Computed values

Within MACE-MPA-0 (machine-learned potential), Sr2H3NO6 (P-62m) is found to have a formation energy of -1.7 eV/atom. Within r²SCAN, a sheet of W3MoS4Te4 is found to have a formation energy of -0.4 eV/atom. In3AlGa2P2As4 (C222) was studied in r²SCAN (remark: doubtful: it includes the strain energy of another functional's geometry), where its formation energy equals -0.4 eV/atom. PtHfGe2 (Pmn2_1) was studied in DFT-LDA (remark: doubtful: it includes the strain energy of another functional's geometry), where its formation energy equals -0.5 eV/atom. Within r²SCAN, C54 TiSi2 (Fddd) is found to have a formation energy of -0.5 eV/atom. As measured, TiSi2 (Fddd) has a formation enthalpy of -160 kJ/mol, or -0.554 eV/atom (mass spectrometry). Co3Nb2TaGe2Si (Amm2) was studied in revPBE (remark: doubtful: it includes the strain energy of another functional's geometry), where its formation energy equals -0.4 eV/atom. Within MACE-MPA-0 (machine-learned potential), ScLuO3 (P3m1) is found to have a formation energy of -3.7 eV/atom. Within GGA-PBE, L12 In3Sc (Pm-3m) (remark: doubtful: it includes the strain energy of another functional's geometry) is found to have a formation energy of -0.3 eV/atom. Within MACE-MPA-0 (machine-learned potential), a sheet of SnNbS4 (P2/m) (1-layer slab) (remark: doubtful: it includes the strain energy of another functional's geometry) is found to have a formation energy of -0.6 eV/atom. Within PET-OMat-S (machine-learned potential), Co4MoV3Si4 (P-43m) is found to have a formation energy of -0.5 eV/atom. Within r²SCAN, a sheet of WS3 (P4/ncc) (1-layer slab) (remark: doubtful: it includes the strain energy of another functional's geometry) is found to have a formation energy of -0.4 eV/atom. AlNiRuTa (P4mm) was studied in PET-OMat-S (machine-learned potential), where its formation energy equals -0.5 eV/atom. A sheet of SnPb2GeS4 (Pm) (1-layer slab) was studied in SevenNet-0 (machine-learned potential) (remark: doubtful: it includes the strain energy of another functional's geometry), where its formation energy equals -0.4 eV/atom. A sheet of CrGaS2Br2 (Pmm2) (1 layer) was studied in rev-vdW-DF2, where its formation energy equals -0.8 eV/atom. Within MACE-MPA-0 (machine-learned potential), NbTaCN (Cm) is found to have a formation energy of -0.6 eV/atom. Y2Pd2Pb (P4/mbm) was studied in PET-OMat-S (machine-learned potential), where its formation energy equals -0.8 eV/atom.